With HSE06@PBE, we obtain for neutral interstitial Zn in monoclinic ordered Cd0.4Zn0.6S [Cm] (30-atom cell) a calculated largest energy gap near the Fermi level of 1.324 eV and a calculated highest occupied to lowest unoccupied eigenvalue gap of 1.324 eV. Calculations on the neutral N vacancy (site 4 of 6) in monoclinic GaAl5N6 [Cm] (24-atom cell) with revPBE+D3(BJ) yield a calculated largest energy gap near the Fermi level of 1.979 eV and a calculated highest occupied to lowest unoccupied eigenvalue gap of 0.000 eV. When undoped CuTaS3 (Pnma) is measured, the band gap is 1.24 eV (photoluminescence). Calculations on a Nb-on-Ta substitution in orthorhombic CuTaS3 [Pnma] (1 in 8) with HSE06 hybrid DFT yield a calculated largest energy gap near the Fermi level of 1.129 eV and a calculated highest occupied to lowest unoccupied eigenvalue gap of 1.129 eV. With DFT-LDA, we obtain for a neutral W interstitial in WMoTe4 [P-6m2] (24-atom cell) a calculated largest energy gap near the Fermi level of 0.203 eV and a calculated highest occupied to lowest unoccupied eigenvalue gap of 0.000 eV. With DFT (PBEsol), we obtain for a Sn-on-Ge substitution in trigonal ordered Ge0.125Si0.875 [P3m1] (1 in 4) a calculated largest energy gap near the Fermi level of 0.204 eV and a calculated highest occupied to lowest unoccupied eigenvalue gap of 0.204 eV. With HSE06 hybrid DFT, we obtain for a free-standing 2D crystal of BN a calculated largest energy gap near the Fermi level of 5.632 eV and a calculated highest occupied to lowest unoccupied eigenvalue gap of 5.632 eV. Calculations on Cd substituting for In (next to 1 In and 3 Te) in In3GaTe2Se2 [P3m1] (1 in 12) with r2SCAN+rVV10 yield a calculated largest energy gap near the Fermi level of 0.644 eV and a calculated highest occupied to lowest unoccupied eigenvalue gap of 0.000 eV. With DFT (PBE), we obtain for monoclinic In2GaAlO6 [Cm] a calculated largest energy gap near the Fermi level of 1.454 eV and a calculated highest occupied to lowest unoccupied eigenvalue gap of 1.454 eV.